With r2SCAN+rVV10, we obtain for Ti3Sb (Cmcm) a mean atomic volume of 17.4 Å^3/atom. In experiments on Ti3Sb (Pm-3n), the volume is 17.76 Å³/atom (diffraction).
With MEAM (force field), we obtain for Pt5Cu (Cmmm) a mean atomic volume of 14.6 Å^3/atom.
With r2SCAN, we obtain for GeO (Cmce) a mean atomic volume of 15.4 Å^3/atom.
With rev-vdW-DF2, we obtain for SiGeSb2Se6 (R-3) (100% unlike-species pairs, R-3 ordering) a mean atomic volume of 26.6 Å^3/atom.